DFT results

According to DFT-r2SCAN, Ga₃AlBa₄O₁₀ [Fmm2, #42] has a volume of 14.9 Å³ per atom. According to DFT-PBEsol, Ca2Ga3Al [Cm] has a volume of 20.8 Å³ per atom. According to SevenNet-0 (machine-learned potential), InNi₂Zn [P6₃/mmc, #194] has a volume of 14.6 Å³ per atom. At the DFT-r2SCAN level, ZnBeS₂ [P3m1, #156] (-1% uniaxial strain along [1-100]) shows a volume of 16.9 Å³ per atom. At the DFT-PBEsol level, ZrAuZn2 [Fm-3m] shows a volume of 16.1 Å³ per atom. At the rMS-RPBEl level, CuPtLa₂P₂ [P6̄m2, #187] shows a volume of 20.8 Å³ per atom. According to DFT-r2SCAN, CdBe₃Te₄ [Cm, #8] has a volume of 25.7 Å³ per atom. According to PET-OMAD-S (machine-learned potential), Ba₃SSe₂ [C2/c, #15] has a volume of 34.2 Å³ per atom. At the DFT-HSE06 level, GaIn₃P₂Sb₂ [R3m, #160] (+1.2% biaxial strain in the (0001) plane) shows a volume of 29.2 Å³ per atom. At the DFT-PBEsol level, Na2PdO2 [Cmc21] shows a volume of 13.0 Å³ per atom. At the DFT-PBEsol level, Zr6C [P-31m] shows a volume of 20.4 Å³ per atom. When HgTe (F-43m) is measured, the volume is 34.01 Å³/atom (diffraction). According to r2SCAN+SOC, zinc blende mercury telluride has a volume of 35.4 Å³ per atom. At the DFT-PBEsol level, CaLa2Cd3 [P4/mmm] shows a volume of 28.3 Å³ per atom. At the DFT (LDA) level, Au₄Rb₄Se₂TeS [Imm2, #44] shows a volume of 30.1 Å³ per atom. At the WC level, InRu₂Y₃ [P4/mmm, #123] shows a volume of 21.2 Å³ per atom. At the DFT-PBEsol level, PdIrBaO₆ [P312, #149] (-0.8% biaxial strain in the (0001) plane) shows a volume of 14.8 Å³ per atom. At the GFN1-xTB (tight binding) level, InGaAl4P2As4 [Cm] (+2% biaxial strain in the (100) plane) shows a volume of 22.9 Å³ per atom. According to DFT-PBEsol, Zn₃Be₃Se₅Te [P3m1, #156] has a volume of 20.5 Å³ per atom. At the DFT-PBEsol level, Ga₂Al₂SbAs₃ [Pmm2, #25] (+1.5% biaxial strain in the (001) plane) shows a volume of 24.6 Å³ per atom. According to DFT-r2SCAN, CaSrNCl [P6̄m2, #187] has a volume of 21.0 Å³ per atom. At the PET-OMAD-S+D3(BJ) (machine-learned potential) level, PtNaPS₄ [I4/mcm, #140] (at 1.5 GPa) shows a volume of 19.9 Å³ per atom. At the r2SCAN+rVV10 level, CuSr₂O₂F₂ [I4/mmm, #139] shows a volume of 13.9 Å³ per atom. According to DFT (LDA), Zn₂YGe [P4/mmm, #123] (+1.6% biaxial strain in the (001) plane) has a volume of 17.7 Å³ per atom. According to DFT (LDA), InAlO3 [Cmc21] has a volume of 11.8 Å³ per atom. According to DFT-HSE06, Zr4RuCu [Cmmm] has a volume of 19.1 Å³ per atom. According to DFT-r2SCAN, CsHBrI [Pm, #6] has a volume of 43.4 Å³ per atom. According to DFT-PBEsol, HfIn₂O₅ [Cmcm, #63] has a volume of 14.3 Å³ per atom. According to N12, CuPdHfGe₂ [I4̄m2, #119] has a volume of 15.5 Å³ per atom. In the lab, BaAg2As2 (I4/mmm) shows a volume of 23.02 Å³/atom (295 K, diffraction). According to DFT-PBEsol, BaAg2As2 [P4/mmm] has a volume of 22.7 Å³ per atom. At the PET-OMAD-S (machine-learned potential) level, cadmium silicon phosphide (CdSiP₂) [I4̄2d, #122] (+1% uniaxial strain along [100]) shows a volume of 21.0 Å³ per atom. At the DFT (LDA) level, Si₂S [Cmcm, #63] (at 2 GPa) shows a volume of 19.4 Å³ per atom. At the DFT-r2SCAN level, NaIn2GaI4 [P2/m] (+1.5% uniaxial strain along [001]) shows a volume of 38.8 Å³ per atom.